Calculated properties

Compound & Space group & Case & Theory & Cell volume per atom [A^3/atom] & measured \\
\hline
triclinic Ba2MoN2 & No. 2 & - & r²SCAN & 24.2 & - \\
rhombohedral Zr2CI2 & No. 166 & - & rev-vdW-DF2 & 22.9 & - \\
ZnSi2Bi2 & P1 & - & r²SCAN+rVV10 & 24.6 & - \\
monoclinic Re4MnSi2 & No. 15 & treated as non-magnetic & r²SCAN & 13.1 & - \\
monoclinic CuTi2O5 & No. 15 & - & r²SCAN+U & 10.6 & - \\
triclinic V3Se5 & No. 2 & - & r²SCAN+rVV10 & 20.0 & - \\
spessartine (Mn3Al2Si3O12) & - & - & r²SCAN+U & 9.8 & volume 9.78 Å³/atom (205 K, diffraction) \\
NiCoO3 & Fddd & - & r²SCAN+U & 10.0 & - \\
ZnGaSi2P4 & P21/m & - & r²SCAN+rVV10 & 19.5 & - \\
trigonal ErH2(BH4) & No. 147 & - & r²SCAN+rVV10 & 8.2 & - \\
tetragonal MgCo & No. 123 & - & r²SCAN & 15.5 & MgCo (Fd-3m): volume 15.57 Å³/atom (diffraction) \\
Nb2Cu2B & P-1 & - & r²SCAN & 12.8 & - \\
tetragonal Cu2AgIn3 & No. 115 & - & r²SCAN & 18.7 & - \\
langbeinite-type Cs2Ni2Mo3O12 & - & - & r²SCAN+U & 16.5 & - \\
HfGe3 & P-3m1 & - & r²SCAN & 19.4 & - \\
tetragonal MnAlSi & No. 129 & treated as non-magnetic & r²SCAN & 11.9 & - \\